DFT results

rhombohedral Al$_{4}$C$_{3}$ (pressure: 8 GPa) was studied in GGA-PBEsol, where its volume equals 11 Å³/atom. As measured, Al4C3 (R-3m) at ambient pressure has a volume of 11.42 Å³/atom (diffraction).
YB$_{6}$ (Pm$\bar{3}$m) (pressure: 10 GPa) was studied in GGA-PBEsol, where its volume equals 9 Å³/atom.
AlMo (Cmmm) was studied in GGA-PBE, where its density of states within about 0.2 eV of the Fermi level equals 0.579 states/eV per atom and its mean Fermi velocity equals 6.029 10⁵ m/s.
HfPtSi (F$\bar{4}$3m) (+2.4% equibiaxial strain in (001)) was studied in AM05+SOC, where its mean electron effective mass equals 1.25 m_e.
AgCuIn$_{3}$ (P3m1) was studied in GGA-PBEsol, where its density of states within about 0.2 eV of the Fermi level equals 0.360 states/eV per atom, its Drude plasma energy (mean over directions) equals 7.250 eV, its Drude plasma energy (in the basal plane) equals 7.180 eV, its Drude plasma energy (along c) equals 7.389 eV, its resistivity times mean free path, ρλ (mean over directions) equals 10.71 10⁻¹⁶ Ω m² and its resistivity times mean free path, ρλ (in the basal plane) equals 11.11 10⁻¹⁶ Ω m².
TiGe (P-3m1) was studied in GGA-PBEsol, where its resistivity times mean free path, ρλ (in the basal plane) equals 6.519 10⁻¹⁶ Ω m² and its resistivity times mean free path, ρλ (along c) equals 12.14 10⁻¹⁶ Ω m².
Within GGA-PBEsol, zinc-blende BP ([001] axis strained uniaxially by +2.4%) is found to have a volume of 12 Å³/atom. As measured, unstrained BP (F-43m) has a volume of 11.68 Å³/atom (diffraction).
K$_{2}$PtBr$_{4}$ (P4/mmm) (+2% equibiaxial strain in (001)) was studied in r²SCAN, where its energy relative to the unstrained cell equals 2.265 meV/atom and its mean in-plane stress, positive in tension equals 0.547 GPa.
Within PBE+D3, cubic BAs ((001)-plane biaxial strain: +2.4%, cell clamped out of plane) is found to have a hole mass (harmonic mean over directions) of 0.219 m_e, an energy relative to the unstrained cell of 15.62 meV/atom and a mean in-plane stress, positive in tension of 7.250 GPa.
Within PET-MAD-S 1.6 (machine-learned potential), NbMo$_{2}$ (I4/mmm) is found to have an elastic constant C44 of 64.94 GPa, a Poisson's ratio (Hill average) of 0.298, a longitudinal speed of sound in a polycrystal of 5.319 km/s, a transverse speed of sound in a polycrystal of 2.851 km/s and an elastic Debye temperature of 372.6 K.
Within HSE, GeO$_{2}$ (I4$_{1}$/amd) is found to have a theoretical smallest direct gap of 4.892 eV. When GeO2 (rutile, P42/mnm) is measured, the band gap is 4.68 eV (10 K, optical absorption).
dolomite CaMgC$_{2}$O$_{6}$ ((0001)-plane biaxial strain: -3%, cell clamped out of plane) was studied in GGA-PBE (remark: doubtful), where its hole mass (harmonic mean over directions) equals 3.434 m_e.